Calculated properties

Zr3N4 in Pnma by DFT-r2SCAN => D_calc 6.30 g/cm^3, decomposition energy (negative if stable) -28 meV/atom, E_coh per atom 6.98 eV/atom; vs measured: Zr3N4 (phase not stated): density = 5.9 g/cm³
cubic zirconium molybdate in P2₁3 by DFT-r2SCAN => volume 17.7 Å³/atom; vs measured: ZrMo2O8 (C2/c): volume = 13.00 Å³/atom (diffraction)
Ti₆ON₂(210) surface in P4₂/mnm by DFT-r2SCAN => vacuum work function 3.94 eV
AgPtPS₂(001) surface in Cmc2₁ by DFT-r2SCAN (remark: may be polar) => surface formation energy 0.76 J/m^2
Ba₁₁W₄O₂₃ in P1 by DFT-HSE06 => volume 17.2 Å³/atom
tetragonal WSi2 in I4/mmm, (110) surface by DFT-PBEsol => surface formation energy 2.56 J/m^2
Np₂NiIr₃ in R-3m by r²SCAN, from the Fermi surface => mean intraband plasma frequency 3.62 eV
lithium aluminum selenide in Pna2₁ by r²SCAN+rVV10 => D_calc 3.47 g/cm^3, decomposition energy (negative if stable) -91 meV/atom, E_coh per atom 3.94 eV/atom
cubic perovskite strontium zirconate(100) surface by band alignment in G0W0 (on r²SCAN's bands) (remark: about 1.3 eV more on a face of like energy; the crystal distorts in a learned potential) => ionization energy (G0W0) 6.01 eV, depth of the G0W0 conduction band minimum below the vacuum level at the most stable surface 0.49 eV
Han purple (BaCuSi₂O₆) in I4/mmm, (001) face by DFT-r2SCAN => r2SCAN molecular adsorption energy of CH₄ -0.18 eV
Zr₂CoCuSn₂(110) surface in I-42d by RPBE (remark: on (110), C next to Zr, H to Co and Zr) => RPBE energy barrier for dissociative chemisorption of CH₄(g) 0.574 eV, DFT-RPBE transition state energy for dissociative chemisorption of CH₄ 0.57 eV
NiGa₃(NO₂)₄(NO₃)₁₆(110) surface in P1 by r²SCAN+rVV10 (remark: may be polar) => surface formation energy 0.24 J/m^2
Ti2MoIn in P4/mmm by DFT-r2SCAN => compression modulus 137 GPa
Cs2ThTe3 in C2/m by r²SCAN+rVV10 => volume 45.0 Å³/atom
HgWO4 in C2/c by DFT-HSE06 => calculated energy gap 3.74 eV
Y₁₅Au₁₆Sb in Fm-3m by DFT-r2SCAN => D_calc 10.38 g/cm^3, E_coh per atom 4.62 eV/atom, density of states at the Fermi level 0.66 per eV per atom